WSe2 in P-6m2 by GFN1-xTB (tight binding) (remark: doubtful: it relaxed to a cell whose proportions differ from the given one's by over 8%) => calculated largest energy gap near the Fermi level 1.330 eV, calculated E$_{LUMO}$ − E$_{HOMO}$ 1.330 eV; vs experiment: WSe2 (P-6m2): optical gap = 1.55 eV (film, 2 layers, photoluminescence)
titanium lead oxide (Ti$_{6}$Pb$_{2}$O) in P$\bar{3}$m1, No. 164, point defect Ge$_\text{Pb}$, 1/6 substitution by BLYP => electronic DOS in a window of about ±0.4 eV centered on the Fermi energy 1.027 states/eV per atom
calcium lanthanum thorium nitride (CaLa$_{2}$ThN$_{4}$) in I4/mmm, No. 139, (100) surface, 10.2 Å thick film by PBEsol => calculated energy band gap 0.96 eV
MoPd6Zn in P4/mmm, Nb substituting for Mo, 1 in 4 by GAM => substitutional energy -1.72 eV
Ba2GeBi2 in C2/m, Ca substituting for Ba (10-fold site), 1 in 12 by WC (remark: doubtful: it includes the strain energy of another functional's geometry) => substitutional energy 0.79 eV
Y2Sc3 in I4/mmm, (110) surface, 9.5 Å film by HSE06 => work function 2.68 eV
ordered TaPtSe$_{2.5}$Te$_{1.5}$ in P3m1, No. 156 by HSE06+D3(BJ) => electronic DOS in a window of about ±0.4 eV centered on the Fermi energy 0.325 states/eV per atom
HfTaS2Se2 in P3m1 by r2SCAN => electronic DOS in a window of about ±0.4 eV centered on the Fermi energy 0.336 states/eV per atom
Mg-Sc-Pd compound Mg$_{2}$Sc$_{2}$Pd in I4/mmm, No. 139 by r2SCAN => lattice constant a 3.301 Å, unit-cell parameter c 19.41 Å, mass density 3.845 g/cc, average nearest-neighbour interatomic distance 2.935 Å, min. internuclear distance 2.837 Å
La$_{6}$GeTe$_{5}$ in C2/m, No. 12, point defect Br$_\text{Te}$ (site 3 of 3), 1/15 substitution by r2SCAN => substitutional energy 0.45 eV
magnesium gold phosphide (MgAuP) in P3m1, No. 156, (11$\bar{2}$0) surface, 4.1 Å thick film by HSE06 => calculated energy band gap 1.58 eV
La8PtAu2 in C2/m by PET-MAD-S 1.6 (machine-learned potential) => E$_{form}$ -0.54 eV per atom
Nb-Co-Al compound Nb$_{2}$Co$_{2}$Al in C2/m, No. 12 by PET-OMat-S (machine-learned potential) => mean atomic volume 14.5 Å³/atom
Sc-Co-Sn compound ScCoSn$_{4}$ in Fmmm, No. 69, point defect Rh$_\text{Co}$, 1/4 substitution by HSE12s => electronic DOS in a window of about ±0.4 eV centered on the Fermi energy 0.365 states/eV per atom
SnSi$_{3}$C in R3m, No. 160 by PBEsol => electronic DOS in a window of about ±0.2 eV centered on the Fermi energy 0.186 states/eV per atom
CsYIn2Br6 in R3, neutral Y-on-In antisite (site 2 of 2), 30-atom cell by r2SCAN+D3(BJ) => total magnetization of the cell 2 Bohr magnetons, highest spin magnetic moment among all atomic sites 0.507 Bohr magnetons
Ta5W3 in P4/mmm, neutral W-on-Ta antisite (site 1 of 3), 32-atom cell, Ta-rich by HSE06 (remark: doubtful: it includes the strain energy of another functional's geometry) => formation enthalpy 0.31 eV
Cu2MnSbS4 in I-42m, neutral Mn vacancy, 32-atom cell, from the pure elements by MACE-MPA-0 (machine-learned potential) => formation enthalpy 1.35 eV
strontium ruthenium osmium oxide (SrRuOsO$_{6}$) in P312, No. 149 by mBEEF => net spin moment 0.00 μ_B/atom
Sr2Mg6Zn3 in P-62m, (10-10) surface, 22.1 Å film by HSE12s (remark: doubtful: it includes the strain energy of another functional's geometry) => E$_{surf}$ 0.64 J/m^2
Sc-Au-Ag compound ScAuAg in P4/mmm, No. 123, (110) surface, 9.9 Å thick film by PBEsol => E$_{surf}$ 1.26 J/m^2
Pt-Cu compound Pt$_{7}$Cu$_{5}$ in Pmm2, No. 25 by MGGAC => electronic DOS in a window of about ±0.4 eV centered on the Fermi energy 0.651 states/eV per atom
Fe-Co compound Fe$_{2}$Co in P$\bar{6}$m2, No. 187, point defect Cu$_\text{Co}$, 1/18 substitution by r2SCAN+rVV10 (remark: doubtful: the cells may be in different spin or electronic states, so their differences needn't come from the stated change) => substitutional energy -23.66 eV
CdZnSiO$_{4}$ in Cm, No. 8 by AM05 => calculated largest energy gap near the Fermi level 1.349 eV, calculated E$_{LUMO}$ − E$_{HOMO}$ 1.349 eV
Hf12ZrAl3 in P4/mmm, neutral Hf vacancy (site 4 of 5), 32-atom cell, from the pure elements by PBEsol => formation enthalpy 2.35 eV
rubidium silver niobium sulfide (Rb$_{2}$AgNbS$_{4}$) in Fddd, No. 70, (010) surface, 10.1 Å thick film by HISS+SOC => CBM depth below vacuum 3.09 eV
stannite Cu2ZnGeS4 in I-42m by PBE0 => calculated largest energy gap near the Fermi level 2.344 eV, calculated E$_{LUMO}$ − E$_{HOMO}$ 2.344 eV; vs experiment: band gap = 2.25 eV (stannite, 300 K, direct)
hafnium aluminum boride (Hf$_{2}$AlB$_{6}$) in P6/mmm, No. 191, (10$\bar{1}$0) surface, 13.9 Å thick film by r2SCAN+SOC => work function 4.33 eV
Sc2Fe3Si in P63/mmc, As substituting for Si, 1 in 6 by AM05 => electronic DOS in a window of about ±0.4 eV centered on the Fermi energy 0.856 states/eV per atom, DOS spin polarization near E$_{F}$ -20.14 %, total magnetization of the cell 24.15 Bohr magnetons, highest spin magnetic moment among all atomic sites 1.626 Bohr magnetons
hafnium titanium niobium nitride (HfTi$_{4}$NbN$_{6}$) in Pm, No. 6, neutral point defect V$_\text{N}$ (next to 1 Nb and 5 Ti), 24 atoms per supercell by TASK => electronic DOS in a window of about ±0.4 eV centered on the Fermi energy 0.391 states/eV per atom
BaPdCuSb2 in P4/nmm, (100) surface, 7.0 Å film by HSE06 => calculated energy band gap 0.00 eV
V-Al compound VAl$_{12}$ in Im$\bar{3}$, No. 204 by LDA => electronic DOS in a window of about ±0.4 eV centered on the Fermi energy 0.526 states/eV per atom